Simulation summary

According to HSE06@PBE, MgHgZn2S4 (P3m1) (-1.2% biaxial strain in the (0001) plane) has a computed Eg^dir of 1.847 eV.
According to vdW-DF, CsGeI3 (Pm-3m, No. 221) (lattice parameters set to CsSnI3 values) has a computed Eg^dir of 1.167 eV. As measured, unstrained CsGeI3 (R3m) has a band gap of 1.6 eV.
According to r²SCAN, a free-standing 2D crystal of SnZrS4 has a computed Eg^dir of 1.344 eV.
According to HSE, rock salt PbTe (Fm-3m, No. 225) has a computed Eg^dir of 1.065 eV. Experiment gives it a smallest direct gap of 0.32 eV (rocksalt, 300 K).
According to PW91, TiSiO4 (R-3m, No. 166) has a computed Eg^dir of 3.254 eV.
At the PW91 level, BeLiSb (P6_3mc, No. 186) shows a computed Eg^dir of 1.335 eV.
According to mBJ, Zn4MgO5 (R3m, No. 160) has a computed Eg^dir of 2.727 eV. Experimentally, Zn0.8Mg0.2O (alloy, Fm-3m) has a smallest direct gap of 4.73 eV (film, abstract says band gap).
At the HSE06@PBE level, SnCdGe2O7 (C2, No. 5) (ε_biax = -0.8% in the (001) plane) shows a computed Eg^dir of 3.891 eV.
At the HSE06@PBE level, Mg2GeSiN4 (Pc, No. 7) (ε_[100] = -2%, uniaxial) shows a computed Eg^dir of 5.127 eV.
At the GGA-PBEsol level, SrCdNF (R3m, No. 160) shows a computed Eg^dir of 0.581 eV.
According to GGA-PBE, β-SiC (ε_biax = +3% in the (001) plane) has a computed Eg^dir of 4.420 eV. Experiment gives unstrained SiC (cubic, F-43m) a smallest direct gap of 6.0 eV (300 K).
According to HSE06@PBE, SiGeN2F2 (Cmmm, No. 65) has a computed Eg^dir of 3.333 eV.
According to PBE0, SnSi9 (I-4m2, No. 119) (ε_[001] = -1%, uniaxial) has a computed Eg^dir of 1.444 eV.
According to PBE+U, HfMgO3 (R3c, No. 161) has a computed Eg^dir of 5.410 eV.
According to AM05, Hg3K2Ge2S8 (C2, No. 5) (under +1.12% shear between [001] and [010]) has a computed Eg^dir of 2.049 eV.
According to HSE06+D3(BJ), Ta2AlLaS8 (Cm, No. 8) has a computed Eg^dir of 1.743 eV.
At the HSE level, SnO2 (P4_2/mnm, No. 136) (lattice parameters set to TiO2 values) shows a computed Eg^dir of 4.499 eV. Measurements on unstrained SnO2 (P42/mnm) find a band gap of 3.6 eV (bulk).
According to optB88-vdW, Al4Se3S (P3m1, No. 156) has a computed Eg^dir of 1.993 eV.
According to HSE, a free-standing 2D crystal of Bi2S3 (lattice parameters set to Bi2Se3 values) has a computed Eg^dir of 1.978 eV.
According to r²SCAN, a free-standing 2D crystal of PbFI (biaxial strain ε∥ = +0.75%) has a computed Eg^dir of 3.085 eV.
According to PBE0, Ga2PSb (P-4m2, No. 115) (ε_biax = +0.5% in the (001) plane) has a computed Eg^dir of 1.565 eV.
At the PBE0@PBE level, monoclinic ZrO2 (ε_biax = -0.8% in the (010) plane) shows a computed Eg^dir of 6.409 eV. Experimentally, unstrained ZrO2 (monoclinic, P21/c) has a smallest direct gap of 5.3 eV (electron energy loss spectroscopy).
According to HSE, cubic BaF2 (Fm-3m, No. 225) has a computed Eg^dir of 8.842 eV. Experiment gives it a smallest direct gap of 11.0 eV (far-UV reflectance).
At the HSE level, TlO4Cl (F-43m, No. 216) (ε_biax = +3% in the (001) plane) shows a computed Eg^dir of 6.242 eV.
According to GW (G0W0@PBE), Si5Ge3 (P-43m, No. 215) (P = 1 GPa) has a computed Eg^dir of 0.891 eV.
At the r²SCAN level, TaVO5 (Cmmm) (at 1.5 GPa) (remark: doubtful: the gap is so narrow that the bands may be crossed or inverted) shows a computed Eg^dir of 0.018 eV.
According to GW (G0W0@PBE), AlYO3 (R-3c, No. 167) has a computed Eg^dir of 7.210 eV.
According to RPBE, GaIn3O6 (R3, No. 146) has a computed Eg^dir of 1.394 eV.
According to HSE06@PBE, NbTa2K3O9 (P-3m1, No. 164) has a computed Eg^dir of 3.910 eV.
At the PBEsol+U level, TiZrSnBaO6 (F-43m, No. 216) shows a computed Eg^dir of 2.710 eV.
At the GW (G0W0@PBE) level, GaLiS2 (P3m1, No. 156) shows a computed Eg^dir of 2.078 eV. Measurements on GaLiS2 (Pna21) find a band gap of 3.93 eV (300 K, optical absorption).
At the HSE level, Zn5Se2Te3 (I-4m2) (+3% uniaxial strain along [001]) shows a computed Eg^dir of 1.750 eV.